First-principles data

With PBE, we obtain for the neutral nitrogen self-interstitial (N_i) in CCrMoN [P-6m2, #187] (32-atom cell, from the pure elements) (remark: doubtful: it includes the strain energy of another functional's geometry) a formation energy E_f of 4.41 eV.

Calculations on a (010)-oriented surface of Ge2N2O [Cmc21, #36] (5.8 Å film) with PBEsol yield a surface energy σ of 1.61 J/m².

Calculations on VZn3Zr2 [R-3m, #166] with PBE yield a calculated E_gap of 0.00 eV.

With PBEsol, we obtain for AlB4Ir4Zn [C2/m, #12] a smallest interatomic separation of 2.127 angstrom.

With PBEsol, we obtain for La8O4S7Se [P1, #1] an average distance between S and its 4 nearest neighbours of 2.932 angstrom.

Calculations on the (11-20) surface of MgZnO2 [R-3m] (6.1 Å film) with PBE yield an ionization energy of 4.95 eV.

With MACE-MPA-0+D3(BJ) (machine-learned potential), we obtain for a 2D slab of 1T-stannic selenide [P-3m1, #164] (1 layer) a cleaving energy of 0.39 J/m².

With PBE, we obtain for O substituting for N (site 1 of 4) in Sc2InGaN4 [Pmm2] (1 in 16) a calculated widest DOS gap near the Fermi level EF of 1.575 eV and a calculated energy of the lowest unoccupied state relative to the highest occupied state of 0.000 eV.

Calculations on a neutral titanium vacancy defect (VTi) (6-fold site) in BNT [R3, #146] (30-atom cell) with r2SCAN yield a net spin magnetisation per cell of 2 Bohr magnetons and a largest atomic spin magnetic moment of 0.722 Bohr magnetons.

With PBEsol, we obtain for a (11-20)-oriented surface of CMg2OSr [P3m1, #156] (3.7 Å film) an E_vac − E_CBM of 2.97 eV.

Calculations on Mg8S3O5 [C2] with r2SCAN (remark: doubtful: it includes the strain energy of another functional's geometry) yield an E_f of -2.27 eV atom⁻¹.

With r²SCAN+rVV10, we obtain for a (100)-oriented surface of orthorhombic ruthenium diboride (4.3 Å film) a work function Φ of 4.96 eV.

Calculations on a (010)-oriented surface of Hg2S4SeZn3 [Imm2, #44] (5.9 Å film) with HSE06 yield an ionization energy of 5.86 eV.

Calculations on 3R-MoSSe with r2SCAN yield an effective mass of electrons of 0.59 m0.

With PBEsol, we obtain for the neutral bismuth self-interstitial (Bi_i) in BiNa [P4/mmm, #123] (32-atom cell) a maximum change in position of a host atom of 1.088 angstrom.

With PBE+D3, we obtain for a bismuth-on-tellurium substitution (BiTe) (3-fold site) in a sheet of diantimony tritelluride (1 in 21) (remark: doubtful) a work function Φ of 5.00 eV.

With r²SCAN+D3(BJ)-ATM, we obtain for A15 V3Ge [Pm-3n] a DOS near EF (about ±0.4 eV) of 1.188 states/eV per atom.

With PBEsol, we obtain for the (11-20) surface of KTiSe2 [R3m] (5.6 Å film) a DOS near EF (about ±0.2 eV) of 0.444 states/eV per atom, an electron spin polarization in an energy window around EF of -8.32 % and a largest atomic spin magnetic moment of 0.180 Bohr magnetons.

Calculations on the (11-20) surface of K4ZnP2 [R-3m] (13.9 Å film) with HSE06@PBE yield an E_vac − E_CBM of 2.10 eV.

Calculations on AlGaInP3 [P3m1, #156] with HSE06@PBE yield a calculated widest DOS gap near the Fermi level EF of 1.784 eV and a calculated energy of the lowest unoccupied state relative to the highest occupied state of 1.784 eV.

With rVV10, we obtain for a (100)-oriented surface of t-hafnium(IV) oxide (9.0 Å film) an E_vac − E_CBM of 2.28 eV. Experiment gives HfO2 (phase not stated) an electron affinity of 2.5 eV.

With PET-MAD-S 1.6 (machine-learned potential), we obtain for a (010)-oriented surface of delta-caesium lead triiodide [Pnma, #62] (7.1 Å film) a surface energy σ of 0.19 J/m².

Calculations on the (110) surface of zinc-blende SiGe [F-43m] (9.9 Å film, hydrogen-capped) with optB88-vdW yield an ionization energy of 4.81 eV.

With MACE-MPA-0 (machine-learned potential), we obtain for ordered Al0.5In1.5S3 [R3, #146] a Voigt–Reuss–Hill shear modulus of 25.69 GPa, an isotropic Young's modulus in the Voigt–Reuss–Hill (VRH) scheme of 69.41 GPa, a largest normal-mode wavenumber at the simulation cell's Brillouin-zone center of 322.1 cm⁻¹, a ΔE_mix vs. R-3c Al2S3 and R-3c In2S3 of 15.78 meV/atom, a VRH Poisson's ratio of 0.351 and a longitudinal acoustic velocity (polycrystalline average) of 5.047 km s⁻¹.

With PBEsol, we obtain for Bi substituting for Si (next to 4 Mo, 2 Si and 4 W) in W2Mo3Si3 [Ibam] (8.33% Bi) a DOS near EF (about ±0.4 eV) of 0.615 states/eV per atom.

Calculations on a (001)-oriented surface of tetragonal rutile tin(IV) oxide (8.1 Å film) with r²SCAN+rVV10 yield an ionization energy of 6.75 eV. In experiments on SnO2 (rutile, P42/mnm), the ionisation energy is 8.5 eV.

With r2SCAN, we obtain for a (11-20)-oriented surface of NiPdSi [P3m1, #156] (7.9 Å film) (remark: doubtful: it includes the strain energy of another functional's geometry) a surface energy σ of 1.41 J/m².

Calculations on a nitrogen-on-oxygen substitution (NO) (next to 1 Al and 2 Ga) in AlGaO3 [Cm, #8] (1 in 18) with HSE06@PBE yield a calculated widest DOS gap near the Fermi level EF of 3.432 eV, a calculated energy of the lowest unoccupied state relative to the highest occupied state of 3.432 eV, a net spin magnetisation per cell of 1 Bohr magnetons and a largest atomic spin magnetic moment of 0.291 Bohr magnetons. In the lab, AlGaO3 (alloy, R-3c) shows a band gap of 6.45 eV (film, XPS energy-loss onset).

Calculations on the (010) surface of W3Mo2 [Fmmm] (4.5 Å film) with optB88-vdW yield a work function Φ of 4.85 eV.

With rVV10, we obtain for ordered GeSe0.75S0.25 [R3m, #160] a bulk elastic modulus of 38 GPa.

Calculations on a cesium-on-rubidium substitution (CsRb) in H2NaO2Rb [Pm, #6] (1 in 6) with PBE yield a unit-cell edge length a of 4.357 angstrom, a lattice constant b of 4.148 angstrom, a cell length c of 6.216 angstrom, an average distance from the impurity site to the 15 nearest atoms of 3.274 angstrom and a relative change in mean atomic volume of 2.479 %.

Calculations on GeHf2O8Sn [Pm, #6] with PBEsol yield a V/N of 11.2 Å³ per atom.